Task: estimate the r²SCAN+rVV10 result for tetragonal zinc indium telluride (Zn5In2Te8) (I-4m2).
Answer: incompressibility 41 GPa

Task: estimate the r²SCAN+U+rVV10 result for triclinic iron titanium oxide (Fe7Ti5O18) (P1).
Answer: incompressibility 195 GPa

Task: estimate the r2SCAN result for orthorhombic barium metaniobate (BaNb2O6) (C2221).
Answer: incompressibility 97 GPa

Task: estimate the r2SCAN result for AlSb(BO3)2 (R-3).
Answer: incompressibility 175 GPa

Task: estimate the r²SCAN+U result for orthorhombic Ni5ZrO4(BO3)2 (Pmc21).
Answer: incompressibility 169 GPa

Q: What does r²SCAN+rVV10 give for double perovskite NiMnIn2O6?
A: The incompressibility is 205 GPa.

Task: estimate the r2SCAN result for orthorhombic neptunium (Np) (Pnma).
Answer: incompressibility 157 GPa
In the lab, it shows a bulk modulus of 117 GPa (polycrystal, 298 K, ultrasonic pulse overlap).

Q: What does r2SCAN give for monoclinic calcium copper phosphide (CaCu4P2) (P21/c)?
A: The incompressibility is 97 GPa.